Simulation summary

compound & symmetry & measured & method & result \\
\hline
Ba-In-Sn compound Ba$_3$In$_2$Sn$_2$ & Immm & - & r²SCAN & lightness in the CIE L*a*b* color space 74; CIELAB red-green coordinate a* -3; b* value 1; chroma C* 4 \\
C6H6Br2O3 & C2/c & volume 12.82 Å³/atom (293 K, diffraction) & r2SCAN+rVV10 & atomic volume 12.0 Å³/atom \\
manganese palladium sulfide (MnPdS$_2$) & R$\bar{3}$m & - & r²SCAN & shear modulus G 29.0 GPa; modulus of elasticity 76.5 GPa; Poisson's ratio σ 0.32; mass density 5.29 g/cc; hydrostatic bulk modulus 58.9 GPa; A^U 3.7 \\
Bi1 Cl6 Li2 Rb1 & R-3, #148 & - & r2SCAN+rVV10 & atomic volume 29.3 Å³/atom \\